formula & space group & case & functional & remark & result & lab value \\
\hline
Co$_2$Cu$_2$Ni & P-1 & - & HSE & - & theoretical bandgap 0.00 eV & - \\
Mg$_2$TaN$_3$ & C2/c & uniaxial strain ε = -0.75% along [010] & r²SCAN & - & directionally averaged hole effective mass (harmonic mean) 0.606 m₀; elastic strain energy 0.278 meV per atom; uniaxial normal stress (compression negative) -0.857 GPa & - \\
C$_4$H$_{12}$CuN$_2$O$_4$ & P2$_1$/c & at p = 2 GPa & DD-r²SCANH & - & highest spin magnetic moment among all atomic sites 0.763 μ_B & - \\
Mg$_2$ZnAl$_2$ & P2/m & - & PET-MAD-S 1.6 (machine-learned potential) & doubtful & mean atomic volume 17.9 Å³/atom & - \\
HfPt$_3$ & Pm-3m & lattice parameters set to CrPt$_3$ values & rev-vdW-DF2 & - & incompressibility 378 GPa & - \\
Li2HgSnS2Te2 & C2 & - & OFR2 & - & electron effective mass 0.25 m₀ & - \\
Na$_2$SnBr$_4$ & Cmmm & - & GGA-PBEsol & - & isotropic shear modulus μ (Hill approximation) 7.63 GPa; isotropic Young's modulus in the Voigt–Reuss–Hill (VRH) scheme 19.19 GPa; ν$_H$ 0.258; isotropic aggregate V$_P$ 2.492 km s⁻¹; transverse elastic wave velocity in the polycrystal 1.423 km s⁻¹ & - \\
K$_2$CAs$_2$ & I4/mmm & - & r²SCAN & - & formation energy -0.01 eV per atom & - \\
ScInO$_3$ & Pmn2$_1$ & - & HSE & - & theoretical smallest valence-to-conduction band gap at the same k-point 4.098 eV & - \\
Pb$_3$H$_4$Br$_2$ & P-3m1 & - & r²SCAN & doubtful: two programs disagree under PBEsol & ν$_H$ 0.296 & - \\
CoIn$_6$ & P4/mmm & uniaxial strain ε = -2% along [100] & GGA-PBEsol & - & density of electronic states g(E) within roughly 0.2 eV on either side of the Fermi level 0.649 states/eV per atom; elastic strain energy 2.452 meV per atom; uniaxial normal stress (compression negative) -1.400 GPa & - \\
SrAuBi & P-6m2 & - & HSE & - & density of electronic states g(E) within roughly 0.2 eV on either side of the Fermi level 0.168 states/eV per atom; ⟨v$_F$⟩ 4.306 10⁵ m/s; isotropic shear modulus μ (Hill approximation) 20.17 GPa; isotropic Young's modulus in the Voigt–Reuss–Hill (VRH) scheme 52.67 GPa; elastic tensor component C$_{11}$ 104.6 GPa; elastic tensor component C$_{12}$ 58.18 GPa & - \\
NaHg & Pmma & at 4 GPa, started as Pmma & LDA & - & density of electronic states g(E) within roughly 0.4 eV on either side of the Fermi level 0.352 states/eV per atom & - \\
LTO La$_2$NiO$_4$ & - & at p = 10 GPa & GGA-PBEsol & - & theoretical bandgap 0.00 eV & La2NiO4 (Cmce) at ambient pressure: optical gap = 4.0 eV (for charge-transfer excitations, at an unstated temperature) \\
RuZn$_7$ & Fm-3m & uniaxial strain ε = -2% along [001] & GGA-PBEsol & doubtful & elastic strain energy 2.105 meV per atom & - \\
C$_3$H$_7$NO$_2$Te & P2$_1$2$_1$2$_1$ & - & MACE-MPA-0+D3(BJ) (machine-learned potential) & doubtful: it relaxed to a cell whose proportions differ from the given one's by over 8% & lowest optical-branch frequency at the BZ center (negative for an imaginary mode) 27.30 cm⁻¹ & - \\